compound; symmetry; system; functional; remark; result; expt.
Ge7Si3; Imm2, no. 44; -; DFT (PBEsol); -; hole effective mass (harmonic mean over directions) 0.100 m0; -
Ga2InN3; P3m1, no. 156; -; PET-OMat-S (machine-learned potential); -; "shear modulus (VRH average) 83.32 GPa; Young's modulus (Voigt–Reuss–Hill average) 209.6 GPa; c11 267.1 GPa; c12 82.32 GPa; c13 69.41 GPa; c33 322.2 GPa"; -
WC-type NbN; P-6m2; -2.4% biaxial strain in the (10-10) plane; DFT (r2SCAN); -; "electronic density of states near the Fermi level (within about 0.2 eV) 0.094 states/eV per atom; energy difference ΔE with respect to the unstrained lattice 31.10 meV/atom; average in-plane stress (σ_xx + σ_yy)/2 (tensile > 0) -19.59 GPa"; -
LiI; P63mc; -; CHGNet 0.3.0 (machine-learned potential); without LO-TO splitting; ω_max(Γ) 254 cm-1; LiI (Fm-3m): highest zone-centre phonon = 144 cm⁻¹ (film, far-infrared transmission)
S5Se3Sn4; Pm, no. 6; Pm-ordered, unlike-pair fraction 50%; HSEsol; -; calculated electronic band gap 1.34 eV; SnS1.25Se0.75 (alloy, P-3m1): optical gap = 1.71 eV (300 K, piezoreflectance)
BGe2V; R3m, no. 160; -; DFT (PBE); -; "electronic density of states near the Fermi level (within about 0.2 eV) 0.426 states/eV per atom; average Fermi velocity 5.111 10⁵ m/s"; -
BN; P-6m2; -; hybrid DFT (HSE06); -; calculated electronic band gap 5.63 eV; optical gap = 6.04 eV (deep-UV cryogenic micro-photoluminescence of the exciton)
MgO4Zn3; P3m1, no. 156; ε = -3% along [0001], all other strain components zero; DFT (PBE); -; calculated electronic band gap 1.41 eV; Mg0.25Zn0.75O (alloy, wurtzite, P63mc): band gap = 3.8 eV (film, 300 K, optical absorption)
HgMgS2; R3m, no. 160; under uniaxial strain of -2.4% in the [11-20] direction; PBE+D3; -; frequency of the lowest Γ-point optical mode (negative values denote imaginary frequencies) 47.23 cm-1; -
Ruddlesden-Popper Ba2O4Sn; -; -; HSE06@PBE; -; calculated electronic band gap 4.33 eV; -
Ga2B3P5; Imm2; +1.2% uniaxial strain along [001]; DFT (PBE); doubtful: the gap is so narrow that the bands may be inverted; electron effective mass m* 0.33 m0; -
Al2MnTe4; Fmm2, no. 42; -1.6% biaxial strain parallel to (001); DFT (PBEsol); doubtful; hole effective mass (harmonic mean over directions) 0.338 m0; -
BGeLiO4; I-4, no. 82; +2.4% equibiaxial strain in (001), other strain components zero; HSE06@PBE; -; calculated electronic band gap 6.48 eV; -
A-type O3Y2; P-3m1, no. 164; -; DFT (PBE); without LO-TO splitting; ω_max(Γ) 485 cm-1; O3Y2 (Ia-3): highest zone-centre phonon = 592 cm⁻¹ (powder, Raman)
W3MoFe8; P3m1; -; DFT (r2SCAN); -; calculated electronic band gap 0.00 eV; -
Cd2Hg3S3Se2; R3m, no. 160; -; Stillinger-Weber (force field); -; incompressibility 59 GPa; -
As2Ca4Se; P-6m2, no. 187; -; DFT (PBEsol); doubtful: the gap is so narrow that the bands may be crossed or inverted; calculated electronic band gap 0.05 eV; -
Ge2SbScTe5; P3m1, no. 156; +1.5% biaxial strain parallel to (0001); rev-vdW-DF2; -; average volume per atom 29.7 Å^3/atom; -
Al3Ga2In3N8; P3m1, no. 156; -; DFT (PBE); -; average volume per atom 12.9 Å^3/atom; -
Li2F; P-3m1; -; DFT-LDA; doubtful: it includes the strain energy of another functional's geometry; formation energy per atom -2.00 eV atom⁻¹; -
O4SiTi; Cmmm, no. 65; lattice fixed to that of GeSiO4; DFT (PBE); -; calculated electronic band gap 1.09 eV; -
KLiTa2O6; R3; +1% uniaxial strain along [0001]; DFT (PBEsol); -; electron effective mass m* 0.87 m0; -
CoMn; Pm-3m, no. 221; -3% biaxial strain parallel to (111); SCAN; -; average volume per atom 10.9 Å^3/atom; -
Al3Au; I4/mmm, no. 139; -; MACE-MPA-0 (machine-learned potential); -; formation energy per atom -0.10 eV atom⁻¹; -